DFT results

PbZrO₃ (lead(II) zirconate) (P4mm) by DFT (LDA) → theoretical electronic band gap 2.13 eV
calcite-type zinc(II) carbonate, biaxial ε∥ = +3%, (10-10) plane by DFT-PBEsol → theoretical electronic band gap 3.37 eV
SrTi₂PbO₆ (P4/mmm), under 2 GPa by LDA (VWN) → theoretical electronic band gap 1.85 eV [expt.: Pb0.5Sr0.5TiO3 (alloy): optical gap = 3.55 eV (film)]
wurtzite CdS (P63mc), +1.5% biaxial strain in the (0001) plane, other dimensions held by DFT-HSE06 → theoretical electronic band gap 2.07 eV [expt.: unstrained CdS (wurtzite, P63mc): band gap = 2.42 eV (at Γ)]
MgCdZn2O4 (P3m1), at 4 GPa by GW (G0W0 from PBE) → theoretical electronic band gap 1.51 eV
tetradymite-type Sb₂SeTe₂ by DFT-HSE06 (remark: doubtful: the step to a band edge, which was taken from another method's bands, may not hold here) → theoretical electronic band gap 0.00 eV [expt.: band gap = 0.34 eV (296 K, optical transmission)]
PtPd₃Ge₂Si₂ (Pm), [010]–[001] shear strain: +2.25% by optB88-vdW → theoretical electronic band gap 0.00 eV
HfZrO4 (P-4m2) by DFT-PBE → theoretical electronic band gap 4.31 eV
LaYLu₂O₆ (Pm), uniaxial [100] strain of +2% by DFT-PBEsol → theoretical electronic band gap 3.53 eV
BiIn₂GaO₆ (R3) by DFT-PBE → theoretical electronic band gap 1.73 eV
CuPt-ordered GaAlAs₂ by HSE06@PBE → theoretical electronic band gap 0.77 eV
AlPAs2 (P-3m1) by rVV10 → theoretical electronic band gap 0.00 eV
SiSn (C2/c), -1% biaxial strain in the (001) plane by PW91 → theoretical electronic band gap 0.32 eV
LiInO₂ (lithium indate) (I4₁/amd) by PBE+D3 → theoretical electronic band gap 1.86 eV [expt.: optical gap = 4.0 eV (from a Tauc plot, at an unstated temperature, by diffuse reflectance, on a powder)]
WS2, sheet by DFT-HSE06 → theoretical electronic band gap 2.42 eV
WMoO₆ (P4mm) by DFT (LDA) → theoretical electronic band gap 0.00 eV